First-principles data

Crystal, Space group, System, experiment, Theory, Remark, Result
Mg2ZnS2Se, Cmc21, -, -, DFT-PBEsol, -, calculated smallest direct gap 2.640 eV
LaAuGa2Al4, P4/mmm, -, -, MACE-MPA-0 (machine-learned potential), -, formation energy -0.51 eV per atom
monoclinic Sr3Cu2Sn4, C2/m, "(001) facet, d_slab = 9.1 Å", -, DFT-r2SCAN, -, work function 2.78 eV
cubic MgScPtCu, F-43m, "substitutional gallium on the platinum site (GaPt), sublattice concentration 1/8", -, GAM, -, density of states within about 0.4 eV of the Fermi level 0.568 states/eV per atom
hexagonal SrAs, P-6m2, "substitutional lead on the arsenic site (PbAs), 12.5% Pb doping", -, DFT-r2SCAN, -, lattice constant a 4.902 Å; lattice constant c 6.193 Å; mean distance from the doped site to its nearest neighbour 2.941 Å; change in volume per atom 3.657 %
orthorhombic Ba2CdS3, Pnma, "substitutional strontium on the barium site (SrBa) (10-fold site), sublattice concentration 1/16", -, DSH+SOC, -, calculated widest gap near the Fermi level 3.770 eV; calculated gap between filled and empty levels 3.770 eV
rhombohedral FeCo3PtNi3, R-3m, -, -, HSE12, -, density of states within about 0.4 eV of the Fermi level 0.250 states/eV per atom; spin polarisation near the Fermi level -40.01 %; largest spin moment on one atom 3.404 μB
rhombohedral CaLaPTe, R3m, -, -, DFT (LDA), -, electron effective mass 0.35 electron masses
BaSr4Zn, P4/mmm, "In substituting for Zn, 1 in 4", -, DFT-HSE06, doubtful, substitution energy -0.75 eV
Fe2CoPd, P4/mmm, "Pt substituting for Pd (site 1 of 2), 16.7% Pt", -, mBEEF, -, density of states within about 0.4 eV of the Fermi level 0.576 states/eV per atom; spin polarisation near the Fermi level -57.73 %; net spin moment of the cell 49.17 μB; largest spin moment on one atom 3.227 μB
orthorhombic Pb3SnSe4, Cmmm, "substitutional aluminum on the lead site (AlPb) (site 1 of 2), sublattice concentration 1/12", -, DFT-HSE06, -, calculated widest gap near the Fermi level 0.659 eV; calculated gap between filled and empty levels 0.000 eV
β-gallium monoselenide, -, "substitutional rhodium on the selenium site (RhSe), sublattice concentration 1/16", undoped GaSe (P63/mmc): band gap = 2.0 eV, HSE06+D3(BJ), -, calculated widest gap near the Fermi level 1.225 eV; calculated gap between filled and empty levels 0.000 eV